{"formula": "MoPt₂Si₃", "sg": "Pmc2₁", "xc": "optB88-vdW", "density of states within about 0.4 eV of the Fermi energy [states/eV per atom]": 0.221}
{"formula": "In₃P₂Sb", "sg": "P3m1", "case": "V_{Sb}⁰, 24-atom host supercell, chemical potentials taken from the elemental phases", "xc": "DFT (PBEsol)", "remark": "doubtful", "formation energy [eV]": 1.56}
{"formula": "Al₆NbTa", "sg": "C2/m", "xc": "SevenNet-0 (machine-learned potential)", "atomic volume [Å^3/atom]": 16.0}
{"formula": "YAlO₃ (yttrium orthoaluminate)", "sg": "R-3c", "xc": "DFT (PBEsol)", "computed maximum gap around the Fermi energy [eV]": 4.985, "computed energy gap between occupied and unoccupied states [eV]": 4.985}
{"formula": "MoRu2Al", "sg": "Fm-3m", "case": "(110) surface, 8.6 Å film", "xc": "DFT (PBEsol)", "density of states within about 0.2 eV of the Fermi energy [states/eV per atom]": 0.700}
{"formula": "SnSi3Ge4", "sg": "P-43m", "case": "neutral Si-on-Ge antisite, 32-atom cell", "xc": "TPSS", "computed maximum gap around the Fermi energy [eV]": 0.309, "computed energy gap between occupied and unoccupied states [eV]": 0.309}
{"formula": "AuCu₅", "sg": "P2/m", "case": "(001) slab, 6.4 Å thin film", "xc": "DFT (PBEsol)", "workfunction [eV]": 4.64}
{"formula": "InN₂Sc", "sg": "P4/mmm", "case": "(110) slab, 6.8 Å thin film", "xc": "DFT (PBE)", "workfunction [eV]": 3.88}
{"formula": "scheelite-type silver pertechnetate", "xc": "PW91", "atomic volume [Å^3/atom]": 14.0, "experiment": "volume = 13.84 Å³/atom (100 K, diffraction)"}
{"formula": "Ru (ruthenium)", "case": "(0001)-oriented slab, thickness of about 8 Å, with substitution of the outermost Ru by Ir", "xc": "DFT (PBEsol)", "density of states within about 0.2 eV of the Fermi energy [states/eV per atom]": 0.898}
{"formula": "GeHf₂O₈Si", "sg": "Immm", "xc": "mBJ", "computed electronic band gap [eV]": 3.40}
{"formula": "CoHfNiSi₂", "sg": "I-4m2", "case": "(100) slab, 7.5 Å thin film", "xc": "DFT (PBE)", "mean nearest-neighbor separation [angstrom]": 2.321, "film thickness t from the outermost nuclear positions [angstrom]": 6.021, "shortest nearest-neighbor distance [angstrom]": 2.203}